Calculated properties

DFT-HSE06 predicts that RbAg2AsS4 [I222, No. 23] has a volume per atom of 26.3 A^3/atom.

rev-vdW-DF2 predicts that BiInS [C2/m, No. 12] has an E_f of -0.33 eV/atom.

DFT-r2SCAN gives Sr3Zn2As4 [C2/m, No. 12] a ρ of 5.12 g/cc, a ΔE vs. competing phases of 1 meV atom⁻¹, a cohesive energy per atom of 3.23 eV/atom and an electronic density of states at the Fermi level N(EF) of 0.10 per eV per atom.

Boltzmann equation in PET-MAD, on a structure that the potential relaxed and DFT didn't gives CdGa2S4 [I-4] (temperature: 300) an average lattice thermal conductivity at 300 K from the Boltzmann transport equation with a machine-learned potential of 7.42 W/(m·K), a lattice thermal conductivity along the most conductive direction at 300 K from the Boltzmann transport equation with a machine-learned potential of 7.49 W/(m·K), a MLIP-BTE phonon thermal conductivity at 300 K, minimised over all directions of 7.27 W/(m·K), an anisotropy factor κ_lat(max)/κ_lat(min) at T = 300 K from the BTE with MLIP force constants of 1.03, an isotopically pure mean κL at 300 K (MLIP, BTE) of 7.62 W/(m·K) and a mean ratio of phonon linewidth to phonon frequency at 300 K from the Boltzmann equation with MLIP force constants of 1.09 %.

r2SCAN+rVV10 gives Hf2Pd [I4/mmm, No. 139] a ρ of 13.47 g/cc, a ΔE vs. competing phases of -48 meV atom⁻¹, a cohesive energy per atom of 6.46 eV/atom and an electronic density of states at the Fermi level N(EF) of 0.56 per eV per atom.

G0W0@r2SCAN gives δ-Ni2Al3 a G0W0 quasiparticle lifetime of electrons 2 eV above the Fermi level of 10.7 fs, a G0W0 electron inelastic mean free path at 2 eV of 8.5 nm, a G0W0 electron inelastic mean free path at 5 eV of 3.13 nm, a G0W0 hole lifetime at 2 eV of 9.2 fs and a hot-hole inelastic mean free path λh at 2 eV from one-shot GW of 1.1 nm.

r2SCAN+rVV10 gives Sc2TlP [R-3m, No. 166] a bulk modulus B0 of 76 GPa.

DFT-HSE06 predicts that AgInS2 [Pna21] has a theoretical direct band gap of 1.61 eV. As measured, it has a band gap of 1.94 eV (powder, diffuse reflectance).

DFT-HSE06 gives ordered Mg0.2Hg0.8Te [I-4, No. 82] an E_f of -0.43 eV/atom.

DFT-r2SCAN gives a (001) slab of SrMg4Pd [Pmma, No. 51] a surface energy per unit area of 0.68 J/m².

DD-RSH-CAM with spin-orbit coupling gives ordered Ge0.5Si0.5S2 [I-4, No. 82] a theoretical electronic band gap of 4.33 eV.

Meep, on r2SCAN+rVV10 predicts that BaIn3Sn2 [C2/m, No. 12] has a polarization extinction ratio (PER) of the wire grid at 193 nm of 3.6 dB and a wire-grid polarizer transmittance at 193 nm of 27 %.

DFT-r2SCAN predicts that K2ZrGe2O7 [C2/c] has a highest Γ-point phonon frequency without LO–TO splitting of 884 cm⁻¹, an IR intensity ratio I_max(770–1250 cm⁻¹)/I_total(full spectrum) of 2 %, an integrated molar absorption coefficient of the strongest IR line from 770 to 1250 cm⁻¹ of 192 km/mol per formula unit, a volume-normalised total infrared band strength in the range 770–1250 cm⁻¹ of 1.18 km/mol per Å³ and a frequency of the strongest IR mode between 770 and 1250 cm⁻¹ of 858 cm⁻¹.

r2SCAN+U with independent particles and HSE06's gap, where absorption reaches 1 per μm predicts that VO [Pmmn, No. 59] (gap: HSE06, wavelength: 589, thickness: 500) (remark: by direct transitions alone, 0.63 eV above the indirect gap) has an optical absorption edge taken at α = 1 μm⁻¹ of 3.78 eV.

DFT-r2SCAN predicts that Pd5TlAs [P4/mmm, No. 123] has a magnetic moment of 0.00 μB/atom.

HSE06 with spin-orbit coupling predicts that ordered Cd0.5Zn0.5Te0.5Se0.5 [R3m, No. 160] has a theoretical electronic band gap of 1.38 eV.

DFT-HSE06 gives TlCuZrTe3 [Cmcm, No. 63] a volume per atom of 28.8 A^3/atom.

the Bethe-Salpeter equation for an X-ray absorption spectrum (on r2SCAN's bands) gives MgAl2SiN4 [Pmn21, No. 31] (remark: at one of N's 3 sites) a X-ray absorption cross section at the first maximum of the nitrogen K edge from the Bethe–Salpeter equation of 3.22 Mb.

fully quasi-harmonic phonons in HSE06 (with r2SCAN's k-mesh correction) gives A15 Nb3Rh a directionally averaged coefficient of linear thermal expansion at 300 K from HSE06 within the full quasiharmonic approximation of 5.5 ppm/°C.

Meep, on r2SCAN gives Pr2CdO2 [I4/mmm, No. 139] a polarization extinction ratio (PER) of the wire grid at 365 nm of 5.5 dB and a wire-grid polarizer transmittance at 365 nm of 79 %.

DFT-HSE06 gives Cu2CdSiTe2S2 [Fmm2, No. 42] an E_f of -0.43 eV/atom.

r2SCAN+U predicts that NiAu2GeO4 [P2/m] has a bulk modulus B0 of 174 GPa.

a photodiode's simulation (drift-diffusion, with G0W0's gap and AMSET on r2SCAN's bands) gives brownmillerite-type Ca2Al2O5 (wavelength: 193, thickness: 2000, diameter: 80, bias: 5, gap: G0W0, bands: semilocal) a bandwidth (BW) as a photodiode of 2.39 GHz, a quantum efficiency η at λ = 193 nm of 0.00 %, an efficiency-bandwidth product of 0.00 GHz and a saturation photocurrent density of 625.6 A/cm².

DD-r2SCANH with spin-orbit coupling predicts that ordered Ga0.5Al0.5Te [P-6m2, No. 187] has a DD-r²SCANH Eg(min. direct) − Eg(fundamental) of 0.51 eV.